First-principles data

Task: estimate the r2SCAN+rVV10 result for the (100) surface of MgIn2Se4 (I-4).
Answer: E_vac − E_VBM (semilocal DFT) 6.93 eV and semi-local DFT electron affinity (EA) 5.07 eV

Task: estimate the r2SCAN+rVV10 result for the (0001) surface of trigonal Sn5Ga2In2S16 (P-3m1) (atoms: as cut).
Answer: E_vac − E_VBM (semilocal DFT) 6.89 eV and semi-local DFT electron affinity (EA) 6.83 eV

Task: estimate the r2SCAN+rVV10 result for the (001) surface of orthorhombic SiPS (Pnna) (against: water).
Answer: E_vac − E_VBM (semilocal DFT) 5.93 eV and semi-local DFT electron affinity (EA) 3.79 eV

Task: estimate the r2SCAN+rVV10 result for the (11-20) surface of ilmenite-type SnZnO3.
Answer: E_vac − E_VBM (semilocal DFT) 8.08 eV and semi-local DFT electron affinity (EA) 5.88 eV

Q: What does r2SCAN+rVV10 give for the (110) surface of orthorhombic TiP2S6 (Fdd2)?
A: The E_vac − E_VBM (semilocal DFT) is 6.21 eV and the semi-local DFT electron affinity (EA) is 4.68 eV.

Task: estimate the r2SCAN+rVV10 result for the (100) surface of tetragonal SnGaLiO4 (P4122).
Answer: E_vac − E_VBM (semilocal DFT) 6.39 eV and semi-local DFT electron affinity (EA) 3.36 eV

Task: estimate the r2SCAN+rVV10 result for the (100) surface of ZnIn2S4 (I-4).
Answer: E_vac − E_VBM (semilocal DFT) 7.23 eV and semi-local DFT electron affinity (EA) 5.19 eV

Q: What does r2SCAN+rVV10 give for the (100) surface of defect chalcopyrite Ga2CdSe4?
A: The E_vac − E_VBM (semilocal DFT) is 6.75 eV and the semi-local DFT electron affinity (EA) is 4.94 eV.

Task: estimate the r2SCAN+rVV10 result for the (001) surface of tetragonal TaAg2NaSe4 (I-42m).
Answer: E_vac − E_VBM (semilocal DFT) 5.91 eV and semi-local DFT electron affinity (EA) 4.09 eV

Task: estimate the r2SCAN+rVV10 result for the (0001) surface of rhombohedral YTlS2 (R-3m).
Answer: E_vac − E_VBM (semilocal DFT) 4.05 eV and semi-local DFT electron affinity (EA) 2.32 eV

Task: estimate the r2SCAN+rVV10 result for the (110) surface of tetragonal SnPb2ClF5 (P4mm).
Answer: E_vac − E_VBM (semilocal DFT) 6.53 eV and semi-local DFT electron affinity (EA) 3.38 eV

Q: What does r2SCAN+rVV10 give for the (001) surface of triclinic NiBeF6 (P-1)?
A: The E_vac − E_VBM (semilocal DFT) is 10.38 eV and the semi-local DFT electron affinity (EA) is 9.13 eV.

Q: What does r2SCAN+rVV10 give for the (001) surface of tetragonal AlCuTe2 (P-4m2)?
A: The E_vac − E_VBM (semilocal DFT) is 4.59 eV and the semi-local DFT electron affinity (EA) is 3.32 eV.

Q: What does r2SCAN+rVV10 give for the (0001) surface of ThAl2As2Te2 (P-3m1)?
A: The E_vac − E_VBM (semilocal DFT) is 5.10 eV and the semi-local DFT electron affinity (EA) is 4.27 eV.

Task: estimate the r2SCAN+rVV10 result for the (001) surface of tetragonal InOCl (P4/nmm).
Answer: E_vac − E_VBM (semilocal DFT) 8.56 eV and semi-local DFT electron affinity (EA) 7.76 eV

Q: What does r2SCAN+rVV10 give for the (001) surface of tetragonal Bi2YO4Cl (P4/mmm)?
A: The E_vac − E_VBM (semilocal DFT) is 6.92 eV and the semi-local DFT electron affinity (EA) is 5.12 eV.

Task: estimate the r2SCAN+rVV10 result for the (111) surface of half-Heusler IrTiAs.
Answer: E_vac − E_VBM (semilocal DFT) 4.70 eV and semi-local DFT electron affinity (EA) 3.52 eV

Q: What does r2SCAN+rVV10 give for the (01-12) surface of rhombohedral AuLiF6 (R-3)?
A: The E_vac − E_VBM (semilocal DFT) is 9.99 eV and the semi-local DFT electron affinity (EA) is 7.36 eV.

Q: What does r2SCAN+rVV10 give for the (101) surface of tetragonal Cd2GeS4 (I-42m)?
A: The E_vac − E_VBM (semilocal DFT) is 6.76 eV and the semi-local DFT electron affinity (EA) is 4.23 eV.

Q: What does r2SCAN+rVV10 give for the (110) surface of cubic ordered ZnTe0.75Se0.25 (P-43m)?
A: The E_vac − E_VBM (semilocal DFT) is 5.47 eV and the semi-local DFT electron affinity (EA) is 3.90 eV.

Task: estimate the r2SCAN+rVV10 result for the (110) surface of monoclinic In2Rb4O3 (C2/m).
Answer: E_vac − E_VBM (semilocal DFT) 1.85 eV and semi-local DFT electron affinity (EA) 0.77 eV

Task: estimate the r2SCAN+rVV10 result for the (110) surface of cubic TaTl3Te4 (I-43m).
Answer: E_vac − E_VBM (semilocal DFT) 5.07 eV and semi-local DFT electron affinity (EA) 3.40 eV

Task: estimate the r2SCAN+rVV10 result for the (111) surface of cubic Al2ZnSe4 (Fd-3m) (atoms: as cut).
Answer: E_vac − E_VBM (semilocal DFT) 5.33 eV and semi-local DFT electron affinity (EA) 3.26 eV

Task: estimate the r2SCAN+rVV10 result for the (110) surface of chalcopyrite GaCuS2.
Answer: E_vac − E_VBM (semilocal DFT) 5.38 eV and semi-local DFT electron affinity (EA) 3.97 eV

Q: What does r2SCAN+rVV10 give for the (110) surface of c-BAs?
A: The E_vac − E_VBM (semilocal DFT) is 5.18 eV and the semi-local DFT electron affinity (EA) is 3.87 eV.

Task: estimate the r2SCAN+rVV10 result for the (10-10) surface of hexagonal ordered Hg0.5Cd0.5O (P63/mmc).
Answer: E_vac − E_VBM (semilocal DFT) 5.91 eV and semi-local DFT electron affinity (EA) 5.04 eV

Task: estimate the r2SCAN+rVV10 result for the (100) surface of tetragonal Ti3PbO8 (P-421m).
Answer: E_vac − E_VBM (semilocal DFT) 7.62 eV and semi-local DFT electron affinity (EA) 5.83 eV

Q: What does r²SCAN give for the (100) surface of tetragonal SnCdSrS4 (I-4)?
A: The E_vac − E_VBM (semilocal DFT) is 6.57 eV and the semi-local DFT electron affinity (EA) is 4.48 eV.

Q: What does r2SCAN+rVV10 give for the (110) surface of orthorhombic PbCsCl3 (Pnma)?
A: The E_vac − E_VBM (semilocal DFT) is 5.55 eV and the semi-local DFT electron affinity (EA) is 2.82 eV.
Measurements on PbCsCl3 (Pnma) find an ionisation energy of 6.8 eV (film, UPS aligned with DFT DOS).

Q: What does r2SCAN+rVV10 give for the (0001) surface of rhombohedral SnInF3 (R-3) (against: Si)?
A: The E_vac − E_VBM (semilocal DFT) is 5.12 eV and the semi-local DFT electron affinity (EA) is 2.87 eV.

Q: What does r2SCAN+rVV10 give for the (0001) surface of rhombohedral Rb2Ca2Mg3C6O18 (R-3)?
A: The E_vac − E_VBM (semilocal DFT) is 2.25 eV and the semi-local DFT electron affinity (EA) is -2.70 eV.

Task: estimate the r2SCAN+rVV10 result for the (10-1) surface of TlBiP2S6 (P21).
Answer: E_vac − E_VBM (semilocal DFT) 6.03 eV and semi-local DFT electron affinity (EA) 3.79 eV